Crystal & Symmetry & Case & Method & Remark & Result & experiment \\
\hline
FeIr3 & Pm-3m & - & GGA-PBE & not the ground state & magnetization M 0.79 Bohr magnetons per atom & - \\
h-BN & P63/mmc & started as P63/mmc & HSE06 & - & calculated smallest direct gap 4.810 eV & BN (hexagonal (h-BN), P63/mmc): smallest direct gap 6.4 eV (film, 300 K, photocurrent spectroscopy) \\
ordered Ga0.5Al0.5As & P3m1 & - & GGA-PBEsol & - & bulk modulus 71 GPa & - \\
PtPd3Si4 & Pm & under biaxial strain of +3.6% in the (010) plane, other dimensions fixed & GGA-PBE & - & N(E) within ~0.2 eV of EF 0.299 states/eV per atom; strain energy Es 37.67 meV per atom; avg. in-plane stress (+ = tension) 10.01 GPa & - \\
ordered W0.5Mo0.5Te2 & P-6m2 & - & rev-vdW-DF2 & - & arithmetic mean of the Voigt and Reuss shear moduli 32.11 GPa; aggregate Young's modulus Y (VRH) 76.11 GPa; stiffness matrix element C11 129.8 GPa; stiffness matrix element C12 28.43 GPa; stiffness matrix element C13 11.88 GPa & - \\
TiVP2 & Imm2 & (010) plane strained biaxially by +0.8% & LDA & - & average volume per atom 13.9 Å³ per atom & - \\
Nb5C2N3 & R-3m & at 2 GPa & GGA-PBEsol & - & N(E) within ~0.2 eV of EF 0.431 states/eV per atom & - \\
scheelite-type silver perrhenate & - & (100) plane strained biaxially by +3.6% & WC & - & me* 1.03 m_e & - \\
cobalt aluminide & R-3m & under biaxial strain of +2% in the (0001) plane, other dimensions fixed & LDA (VWN) & - & magnetization M 0.27 Bohr magnetons per atom & - \\
GeSi5 & P3m1 & +1.5% biaxial strain in the (0001) plane & Tersoff (force field) & - & strain energy Es 5.879 meV per atom; avg. in-plane stress (+ = tension) 3.015 GPa & - \\
selenium & P3121 & (0001) plane strained biaxially by +4.5% & PBE+D3(BJ) & without LO-TO splitting & highest Γ-point phonon frequency 212 cm^-1 & unstrained Se (trigonal, P3121): highest zone-centre phonon 237 cm⁻¹ (A1 Raman) \\
β-TaNO & P21/c & under uniaxial strain of -3.6% in the [001] direction, other dimensions fixed & HSE06@PBE & - & calculated E_gap 3.19 eV & unstrained TaNO (P21/c): band gap 2.4 eV (powder, diffuse reflectance) \\
VCrCl6 & - & two-dimensional structure, -0.5% in-plane uniaxial strain perpendicular to the shortest lattice vector & GGA-PBEsol & - & E_vac − EF 5.76 eV & - \\
Ti2PtS4Se2 & P-3m1 & - & LDA & - & average volume per atom 18.3 Å³ per atom & - \\
ordered GeS1.75Se0.25 & P3m1 & under biaxial strain of +3% in the (0001) plane, other dimensions fixed & PBE+D3(BJ) & - & average nearest-neighbor distance 2.466 Å; minimum distance from S to its nearest neighbors 2.457 Å; longest S–neighbour distance in the first coordination sphere 2.462 Å & - \\
Ge7C & Pmn21 & - & PET-OMAD-S (machine-learned potential) & - & arithmetic mean of the Voigt and Reuss shear moduli 43.00 GPa; aggregate Young's modulus Y (VRH) 108.9 GPa; Voigt-Reuss-Hill Poisson ratio ν_VRH 0.266; Vickers hardness HV from an empirical formula 6.492 GPa; polycrystalline longitudinal elastic wave velocity vl 4.964 km/s; polycrystalline transverse sound velocity 2.801 km/s & - \\
SbSeS & C2/m & - & HSE06@PBE & - & calculated smallest direct gap 1.441 eV & - \\
ordered W0.75Mo0.25S1.75Te0.25 & - & two-dimensional structure, biaxial in-plane strain ε = +2.4% & r²SCAN & - & average nearest-neighbor distance 2.445 Å; separation of the outermost nuclei along the surface normal 3.542 Å; minimum distance from Mo to its nearest neighbors 2.419 Å; longest Mo–neighbour distance in the first coordination sphere 2.441 Å & - \\
ordered MoS1.25Se0.75 & P3m1 & (0001) plane strained biaxially by +2.4% & optB88-vdW & - & calculated smallest direct gap 0.991 eV & - \\
ordered Sn0.2Si0.8C & R3m & - & r²SCAN & - & calculated smallest direct gap 3.044 eV & - \\
Ca2SbPO6 & Fm-3m & - & GGA-PBE & - & harmonic average of the effective mass of holes over crystal directions 0.808 m_e & - \\
MoAl5 & P6322 & +2% uniaxial strain along [0001] & EAM (force field) & - & average volume per atom 17.2 Å³ per atom & unstrained MoAl5 (P6322): volume 15.43 Å³/atom (diffraction) \\
boron phosphide & P-6m2 & initial structure: P-6m2 & r2SCAN+rVV10 & - & formation enthalpy -0.08 eV/atom & BP (cubic, F-43m): formation enthalpy -27.6 kcal/mol, or -0.598 eV/atom (298 K) \\
Al2NP & P-6m2 & - & MACE-MPA-0+D3(BJ) (machine-learned potential) & doubtful: the cell is unstable against strain in DFT & stiffness matrix element C11 203.2 GPa; stiffness matrix element C12 241.2 GPa; stiffness matrix element C13 15.67 GPa; stiffness matrix element C33 117.3 GPa; stiffness matrix element C44 21.41 GPa & - \\